Calculated properties

[r2SCAN+rVV10] Ba3InS4Cl (I4/mcm): computed smallest direct gap = 3.37 eV
[optB88-vdW] KEuSiS4 (#4): magnetic moment = 0.86 μ_B/atom
[PBE+D3] hcp Tb (#194) (remark: 4f moments left out): magnetic moment = 0.00 μ_B/atom; vs observed: saturation moment per atom = 9.34 μB (low-temperature saturation magnetization)
[r2SCAN, corrected for spin-orbit coupling] alpha-As2Te3: formation energy = 0.01 eV/atom; vs observed: formation enthalpy = -9 kcal/mol (298 K)
[HSE06 with spin-orbit coupling] forsterite (Mg2SiO4) (Pnma), on the r2SCAN structure: computed smallest direct gap = 6.69 eV; vs observed: band gap = 7.8 eV (forsterite)
[r2SCAN] rutile CrO2 (P42/mnm): a-axis length = 4.403 Å, unit cell dimension c = 2.913 Å; vs observed: a = 4.423, c = 2.917 Å (rutile, diffraction)
[revPBE+D3] monoclinic ZnWO4 (remark: of the electrons alone, at long wavelengths): n = 2.29, birefringence magnitude = 0.168; vs observed: refractive index = 2.19 (single crystal, at 633 nm)
[PBE] Na2CdSnS4 (#5): computed smallest direct gap = 1.93 eV
[PBEsol] Ba2GdInSe5 (Cmc21): a-axis length = 4.262 Å, unit-cell parameter b = 18.657 Å, unit cell dimension c = 13.157 Å; vs observed: a = 4.269, b = 18.79, c = 13.269 Å (153 K, diffraction, on the paper's own axes)
[optB88-vdW] rock-salt LaP: formation energy = -1.67 eV/atom; vs observed: formation enthalpy = -72.2 kcal/mol (NaCl type)
[revPBE+D3] ZnAl2O4 spinel (Fd-3m) (remark: the highest polar mode's): zone-center TO phonon frequency = 648 cm-1
[r2SCANh] zinc-blende InAs (F-43m): θ_Debye = 255 K; vs observed: Debye temperature = 249 K (bulk value)
[PBE0] Be (#194): elastic stiffness coefficient c33 = 407 GPa, elastic stiffness coefficient c44 = 182 GPa, elastic stiffness coefficient c66 = 142 GPa; vs observed: C33 = 336.4 GPa (hcp, single crystal, 298 K), C44 = 154.9 GPa (hcp, single crystal, 298 K, adiabatic), C66 = 132.8 GPa (hcp, 300 K)
[BEEF-vdW] Ta4AlC3 MAX phase: a-axis length = 3.099 Å, unit cell dimension c = 24.718 Å; vs observed: a = 3.112, c = 24.111 Å (293 K, diffraction)
[RPBE] LiIn (Fd-3m): formation energy = -0.25 eV/atom
[RPBE] B1 YbAs: compression modulus = 52 GPa; vs observed: bulk modulus = 85 GPa (295 K, synchrotron powder X-ray diffraction under pressure)